MoB3 (molybdenum triboride) (R-3m, #166), (10-14) surface plane
functional: r2SCAN meta-GGA
surface energy γ: 3.20 J/m2

ZrFe2P2 (I4/mmm, #139)
functional: r2SCAN meta-GGA
remark: the magnetic order is undecided
magnetization M: 0.00 μB/atom

La4CoCu3(210) slab (Pm, #6)
functional: r2SCAN+rVV10
surface energy γ: 1.04 J/m2

NbRh3Al2 (P4/mmm, #123)
functional: r2SCAN meta-GGA
crystallographic density D_x: 9.00 g/cm^3
formation energy ΔE_cp relative to the most competing phases: -6 meV atom⁻¹
cohesive energy per atom: 5.95 eV/atom
DOS at the Fermi level: 0.31 per eV per atom

ZnGa5O8 (F-43m, #216)
functional: r2SCAN meta-GGA
calculated electronic band gap: 0.00 eV

hexagonal Laves phase YOs2
functional: r2SCAN+rVV10
calculated electronic band gap: 0.00 eV
measured: band gap = 0 eV (a metal, no gap)

VW2O6 (P42/mnm)
functional: r2SCAN meta-GGA
crystal elongation from the Wulff construction: 1.12
flatness of the crystal's equilibrium form: 1
Wulff-averaged surface energy: 1.35 J/m2
formation energy ΔE_f for a 5 nm crystallite: -2.192 eV/atom
proportion of the equilibrium crystal habit covered by {001} faces: 0.0 %

Ag2PbGeS4 (Ama2, #40)
functional: r2SCAN meta-GGA
formation energy: -0.41 eV/atom
measured: Ag2PbGeS4 (phase not stated): formation enthalpy = -303.6 kJ/mol (298 K, saturated solid solution based on the compound, extrapolated from 240-290 C, EMF)

Ni5Si (Cmmm)
functional: r2SCAN meta-GGA
shear elastic modulus: 98 GPa
Young modulus: 258 GPa

Sc35NbSb18P18 (P3m1, #156)
functional: r2SCAN meta-GGA
shear elastic modulus: 52 GPa
Young modulus: 129 GPa

β-magnesium orthosilicate
functional: HSE06 hybrid DFT
calculated direct gap E_g^dir: 6.64 eV
measured: Mg2SiO4 (forsterite, Pnma): band gap = 8.7 eV (300 K, normal-incidence specular reflectance)

CoV16Si7O56 (R-3, #148)
functional: HSE06 hybrid DFT
calculated electronic band gap: 2.24 eV

Sr5V3O12F (strontium fluorovanadate) (P63/m, #176)
functional: r2SCAN+rVV10
magnetization M: 0.00 μB/atom

FeCo2 (I4/mmm)
functional: r2SCAN, from the Fermi surface
average plasma frequency: 7.16 eV

LaAl3 (lanthanum trialuminide) (Pm-3m, #221), (211) surface plane
functional: r2SCAN meta-GGA
surface energy γ: 0.42 J/m2

Sm3BiO6 (Ia-3, #206)
functional: r2SCAN meta-GGA
incompressibility: 137 GPa

MgGa5 (P6/mmm), (11-21) surface
functional: r2SCAN+rVV10
surface energy γ: 0.21 J/m2

ScNi4Ge2 (P42/mnm, #136)
functional: r2SCAN meta-GGA
shear elastic modulus: 60 GPa
Young modulus: 162 GPa

Ruddlesden-Popper Sr3Fe2O7
functional: r2SCAN meta-GGA
formation energy: -2.43 eV/atom

SrCu3Sn4O12 (Im-3)
functional: r2SCAN+U
magnetization M: 0.15 μB/atom

W31Cd (Fm-3m), (111) surface
functional: r2SCAN meta-GGA
surface energy γ: 3.48 J/m2

NaHgGe (P21/c), (011) surface
functional: DFT-LDA
work function Φ: 3.17 eV

CdIn2SnAs4 (I-42m, #121)
functional: HSE06 hybrid DFT
calculated electronic band gap: 0.34 eV

ScZr2Sn(001) slab (Cmcm, #63)
functional: r2SCAN meta-GGA
work function Φ: 3.88 eV